A silver-for-tin substitution in SnBiSbTe4 (space group C2/m) (site fraction 1/6) was studied in rVV10, where its theoretical largest energy gap near the Fermi level equals 0.331 eV and its theoretical energy gap between occupied and unoccupied states equals 0.000 eV.

A neutral aluminum-on-gallium antisite defect (site 2 of 2) in ordered Al0.5Ga0.5N (space group P3m1) (periodic cell with 32 atoms) was studied in MS2, where its theoretical largest energy gap near the Fermi level equals 3.116 eV and its theoretical energy gap between occupied and unoccupied states equals 3.116 eV.

Within DFT (PBE), a neutral hydrogen interstitial in ordered Hf0.75Zr0.25O2 (space group I-42m) (periodic cell with 24 atoms) is found to have a theoretical largest energy gap near the Fermi level of 3.818 eV and a theoretical energy gap between occupied and unoccupied states of 0.000 eV.

Within MS2, an oxygen-for-nitrogen substitution (site 3 of 4) in GeSi2N4 (space group R3m) (site fraction 1/16) is found to have a theoretical largest energy gap near the Fermi level of 2.182 eV and a theoretical energy gap between occupied and unoccupied states of 0.000 eV.

Within hybrid DFT (HSE06), vacancy-ordered double perovskite Cs2TeCl6 is found to have a theoretical largest energy gap near the Fermi level of 3.664 eV and a theoretical energy gap between occupied and unoccupied states of 3.664 eV. In experiments on Cs2TeCl6 (Fm-3m), the optical gap is 3.15 eV (powder, 300 K, UV-vis absorption).

BP (space group I-4m2) (biaxially strained by +1.5% in the (001) plane) was studied in DFT (LDA), where its theoretical largest energy gap near the Fermi level equals 0.963 eV and its theoretical energy gap between occupied and unoccupied states equals 0.963 eV. In experiments on unstrained BP (adamantine, F-43m), the band gap is 2.0 eV (300 K).

A silicon-for-nitrogen substitution (site 6 of 6) in InGa2Al3N6 (space group P3m1) (site fraction 1/18) was studied in DFT (PBEsol), where its theoretical largest energy gap near the Fermi level equals 1.061 eV and its theoretical energy gap between occupied and unoccupied states equals 0.000 eV.

Si7Ge6Sn (space group Cm) was studied in hybrid DFT (HSE06), where its theoretical largest energy gap near the Fermi level equals 0.657 eV and its theoretical energy gap between occupied and unoccupied states equals 0.657 eV.

A neutral silicon-on-germanium antisite defect (site 4 of 5) in ordered Sn0.1Si0.4Ge0.5 (space group Cm) (periodic cell with 30 atoms) was studied in HSE06@PBE, where its theoretical largest energy gap near the Fermi level equals 0.851 eV and its theoretical energy gap between occupied and unoccupied states equals 0.851 eV.

A 2D form of BiIn2SbTe6 was studied in hybrid DFT (HSE06), where its theoretical largest energy gap near the Fermi level equals 0.392 eV and its theoretical energy gap between occupied and unoccupied states equals 0.392 eV.

Within HSE06@PBE, ordered W0.75Mo0.25O3 (space group P4) is found to have a theoretical largest energy gap near the Fermi level of 2.349 eV and a theoretical energy gap between occupied and unoccupied states of 2.349 eV.

Within DFT (PBEsol), Ge substituting for Ga (site 4 of 6) in Ga2PAs (space group P3m1) (1 in 18) (remark: doubtful) is found to have a theoretical largest energy gap near the Fermi level of 0.259 eV. When undoped Ga2PAs (alloy, F-43m) is measured, the band gap is 2.0 eV (300 K).